Calculated properties

- Zn2SeTe (space group P2), -1.2% biaxial strain in the (100) plane: GGA-PBEsol volume 22.3 Å³/atom
- Ba₂AsNbO₆ (space group P4/mmm, no. 123): GGA-PBEsol volume 13.8 Å³/atom
- CrZnTe₂ (space group R3̄m, no. 166): GGA-PBEsol (remark: not the ground state) volume 22.3 Å³/atom
- MgCoO₂ (space group R3̄m, no. 166): r²SCAN volume 9.4 Å³/atom
- Sr₂HfRuO₆ (space group I4/m, no. 87): GGA-PBEsol volume 12.7 Å³/atom
- RuCuAl₂ (space group Cmmm, no. 65): GGA-PBEsol volume 13.0 Å³/atom
- KGaOSe (space group Pmm2, no. 25): MACE-MPA-0 (machine-learned potential) volume 22.6 Å³/atom
- GeSi2O6 (space group C222): PET-MAD-S 1.6 (machine-learned potential) volume 14.5 Å³/atom
- In₃GaTe₄ (space group I422, no. 97): r²SCAN volume 32.2 Å³/atom
- SbGaSe₂Te (space group R3m, no. 160): DFT-LDA volume 25.1 Å³/atom
- NbMoN₂ (space group P6̄, no. 174), -0.5% strain applied along the [112̄0] axis: GGA-PBEsol volume 10.9 Å³/atom
- rhombohedral BiFeO₃, under 7.5 GPa pressure: PET-OMat-S (machine-learned potential) volume 12.1 Å³/atom; vs lab value: BiFeO3 (R3c) at ambient pressure: volume 12.46 Å³/atom (298 K, diffraction)